Simulation summary

SevenNet-0 (machine-learned potential) predicts that Pt4Co4Ge [I4/mmm] has a polycrystalline shear modulus in the Voigt-Reuss-Hill approximation of 47.59 GPa, an isotropic Young's modulus in the Voigt–Reuss–Hill (VRH) scheme of 132.4 GPa, a C11 of 293.3 GPa, a C12 of 139.8 GPa, a C13 of 175.3 GPa and a C33 of 261.0 GPa.
r2SCANh gives Y3LuS4Te2 [P-1] (P-1 order with 43% unlike pairs) (remark: doubtful: it includes the strain energy of another functional's geometry) a ΔE relative to the C2 configuration of 0.637 meV per atom.
r2SCAN gives vacancy-ordered double perovskite Rb2PtCl6 [Fm-3m] (+1% biaxial strain in the (001) plane, other dimensions held) a wavenumber of the lowest-lying optical phonon at the Brillouin zone centre (negative if imaginary) of 45.88 cm⁻¹, a mean electronic dielectric constant ε∞ of 3.049, an isotropically averaged refractive index n(λ → ∞) of 1.746 and a Δn (ne − no) of 0.001. In the lab, unstrained Rb2PtCl6 (Fm-3m) shows a refractive index of 1.817 (powder, at 589 nm, grain immersion in white light).
rev-vdW-DF2 predicts that TaSnS3Se [Pm] has a density of states within about 0.2 eV of the Fermi energy of 0.390 states/eV per atom.
SevenNet-0 (machine-learned potential) gives RhCu3 [I4/mmm] (+1.2% shear strain between [100] and [001]) a total energy per atom referenced to zero strain of 0.477 meV per atom and a τ_shear of 1.011 GPa.
r2SCAN+D3(BJ) gives GeH3Cl [Cmc21] (at 1 GPa) (remark: without LO-TO splitting) a highest optical phonon frequency at Γ of 2249 cm⁻¹.
r2SCAN gives Ta2Co5NiAl4 [I4/mmm] a bulk modulus K of 210 GPa.
PBEsol gives Au5Zn4Ge [P4/mmm] (at 8 GPa) a cell volume per atom of 15.0 Å^3/atom.
r2SCAN gives Sr2AuIn [Amm2] a cell volume per atom of 32.7 Å^3/atom.
r2SCAN gives Au2MnGeSe4 [I-42m] a cell volume per atom of 25.2 Å^3/atom.
r2SCAN predicts that Ru2RhNiAl4 [P4mm] has a density of 7.585 g/cm3, an average nearest-neighbor distance of 2.534 angstrom, a lattice parameter a of 2.977 angstrom, a length of lattice vector c of 11.65 angstrom and an average nearest-neighbor distance at the 14-coordinate Rh site of 2.746 angstrom.
PET-OMAD-S (machine-learned potential) predicts that MoRu4Al3 [P4/mmm] has a polycrystalline shear modulus in the Voigt-Reuss-Hill approximation of 115.3 GPa, an isotropic Young's modulus in the Voigt–Reuss–Hill (VRH) scheme of 295.8 GPa, a C11 of 388.9 GPa, a C12 of 148.1 GPa, a C13 of 144.8 GPa and a C33 of 388.5 GPa.
PET-OMat-S (machine-learned potential) predicts that CaLaPd2Si4 [Amm2] has a ΔHf of -0.75 eV atom⁻¹.
r2SCAN gives MnCoNi14 [Amm2] (-1.2% uniaxial strain along [010]) a density of states within about 0.4 eV of the Fermi energy of 1.040 states/eV per atom, a spin polarization around the Fermi energy of -72.28 %, a maximum spin magnetic moment on a single atom of 3.527 μ_B, a total energy per atom referenced to zero strain of 1.404 meV per atom and a uniaxial stress (tension positive) of -3.639 GPa.
PBEsol gives Sn2Te3 [R-3m] a density of 6.680 g/cm3, an average nearest-neighbor distance of 2.970 angstrom, a lattice parameter a of 4.220 angstrom, a length of lattice vector c of 59.98 angstrom and an average nearest-neighbor distance at the 6-coordinate Sn site of 3.048 angstrom.
BEEF-vdW predicts that Mg4RuAg3 [P4/mmm] has a cell volume per atom of 18.1 Å^3/atom.